Calculated properties

We ran r2SCAN meta-GGA on La2WO6 [Ccce] (remark: without LO-TO splitting) and found that its top zone-centre optical mode is 918 cm⁻¹.

We ran r2SCAN+U on cubic CrF6LiNa2 [#225] and found that its computed minimum vertical gap between the valence and conduction bands is 4.25 eV.

When zircon-type O4PTb is calculated with PBEsol, at 300 K with vibrations, the V(300 K) from PBEsol including phonons is 12.11 Å³/atom. When O4PTb (I41/amd) is measured, the volume is 12.18 Å³/atom (diffraction).

When monoclinic GeNa2O4Zn [#7] is calculated with DD-r2SCANH with spin-orbit coupling, the computed band-gap energy is 6.52 eV.

We ran the Bethe-Salpeter equation (on r2SCAN's bands) on Li2CdO2 [P-4m2] and found that its BSE-calculated electron–hole binding energy of the lowest-lying spin-singlet exciton is 0.400 eV, its energy of the first bright exciton relative to the lowest singlet exciton is 0.000 meV, its total oscillator strength per unit volume of the lowest-energy bright exciton is 1.41 per nm³, its polarization-maximized oscillator strength of the lowest bright excitonic transition is 2.1 per nm³ and its ΔEST is 84.9 meV.

When Ga3AlSe4 [P3m1] is calculated with r2SCAN with independent particles and vdW-DF-cx's gap, where absorption reaches 1 per μm, the photon energy at α = 1 × 10⁴ cm⁻¹ is 1.77 eV.

We ran r2SCAN+rVV10 on rhombohedral KSbSn2Te4 [#166] and found that its net spin moment is 0.00 μB/atom.

When hexagonal AlLa7 [#187] is calculated with r2SCAN meta-GGA, the heat of formation is -0.07 eV/atom.